- CdHgZn2S4 [Cm], (010) surface, 5.9 Å film: HSE06@PBE ionisation energy 6.73 eV
- AlIn₂P₃ [No. 44]: DFT-PBEsol mean atomic volume 23.5 A^3/atom
- Sc₃SbAs₂Se₃Te₆, two-dimensional structure: WC E_f -0.71 eV per atom
- Ta3V2C5 [Immm]: PET-MAD-S 1.6 (machine-learned potential) (remark: without LO-TO splitting) highest-frequency Γ mode without LO–TO splitting 665 cm⁻¹
- ZnCd₂MgO₄(112̄0) surface [No. 156], 8.5 Å slab: DFT (LDA) ionisation energy 5.72 eV
- PdSeS [No. 29]: DFT-PBEsol length of lattice vector a 5.599 Å, c-axis length 5.699 Å
- iron [No. 225]: DFT-PBEsol (remark: doubtful) mean atomic volume 9.8 A^3/atom; vs lab value: Fe (Im-3m): volume = 11.78 Å³/atom (diffraction)
- cuprite (cuprous oxide), (111) surface, 7.3 Å slab: DFT-PBE E_vac − E_CBM 4.29 eV; vs lab value: Cu2O (Pn-3m): electron affinity = 3.1 eV (approximate value)
- Ni₃CoSi₄ [No. 6], neutral cobalt-on-silicon antisite (site 1 of 4), 32-atom supercell, referenced to the pure elements: PET-OMat-S (machine-learned potential) energy of formation 2.14 eV
- VAlSe₂Te₂ [No. 6], two-dimensional structure, 1 monolayer: PBE+D3(BJ) (remark: doubtful) spin polarization around the Fermi energy 51.52 %
- CdMgS2 [P3m1]: PET-OMAD-S (machine-learned potential) E_f -1.03 eV per atom
- CSi₃ [No. 156]: DFT (LDA) average DOS within approximately ±0.2 eV of the Fermi level 0.250 states/eV per atom, average vF 5.658 10⁵ m/s